tetragonal LaCu2BiO2Se2 (P4mm, #99) was studied in MGGAC, where its calculated band gap equals 0.9 eV.
monoclinic TaSi2 (C2/m, #12) (under uniaxial strain of -2% in the [001] direction) was studied in PET-OMAD-S (machine-learned potential), where its energy relative to the unstrained cell equals 4.304 meV/atom and its uniaxial stress, positive in tension equals -4.208 GPa.
Within PET-OMAD-S (machine-learned potential), tetragonal WO3 (P4/nmm, #129) is found to have a volume of 14 Å³/atom. In the lab, it shows a volume of 13.83 Å³/atom (diffraction).
beta-O (R-3m) (at 1.5 GPa) was studied in HSE06+D3 (remark: doubtful: the pseudopotential, basis or grid may have caused an error), where its volume equals 16 Å³/atom.
InScPt2Ga2 (P-3m1) (at 5 GPa) was studied in MS-PBEl (remark: doubtful: the cell may not be fully relaxed), where its volume equals 17 Å³/atom.
Within r²SCAN+D3(BJ), monoclinic C7H7NO2S4 (P21/c, #14) (under 2 GPa) is found to have a calculated smallest direct gap of 1.444 eV.
orthorhombic WP2 (Cmc21, #36) (shear strain of +1.2% between the [100] and [001] directions) was studied in TM, where its density of states within about 0.2 eV of the Fermi level equals 0.180 states/eV per atom.
trigonal Mg4ZnHgAs4 (P3m1, #156) (under uniaxial strain of -3% in the [0001] direction) was studied in HSEsol, where its calculated band gap equals 0.6 eV.
t-Se (shear strain of +4.5% between the [11-20] and [0001] directions) was studied in LDA (remark: doubtful: the result may owe much to the strain of another method's geometry), where its onset of strong absorption (10 per μm) equals 1.663 eV.
monoclinic Mn2Pd3Ni (C2/m, #12) was studied in LDA, where its magnetic moment equals 1.5 μB/atom.
Within optPBE-vdW, rhombohedral Co2IrAl4 (R-3m, #166) is found to have a density of states within about 0.2 eV of the Fermi level of 0.626 states/eV per atom.
Within rVV10, triclinic C10H8Br2F2N2Pd (P-1, #2) (under 1 GPa) is found to have a longest distance from F to its first shell of neighbours of 2.252 Å and a change in volume of -6.210 %.
Within HSE, tetragonal Ta3Ru (P4/mmm, #123) (biaxial ε_∥ = +1.5%, (001) plane) is found to have a density of states within about 0.2 eV of the Fermi level of 0.265 states/eV per atom and a mean Fermi velocity of 8.248 10⁵ m/s.
trigonal La9Co2NiBi3 (P-3m1, #164) (under uniaxial strain of -1.2% in the [1-100] direction) was studied in r²SCAN, where its lattice constant a equals 7.506 Å, its lattice constant c equals 9.295 Å, its density equals 7.452 g/cm³, its mean distance to the nearest neighbour equals 2.867 Å, its shortest distance from Co to its first shell of neighbours equals 2.602 Å and its longest distance from Co to its first shell of neighbours equals 2.677 Å.
Within r²SCAN, NbVRu3Sn2 (R3m) is found to have a volume of 17 Å³/atom.
Within GGA-PBEsol, Ru3Ir (P3m1) (-1.2% biaxial strain in the (0001) plane) is found to have a calculated band gap of 0.0 eV.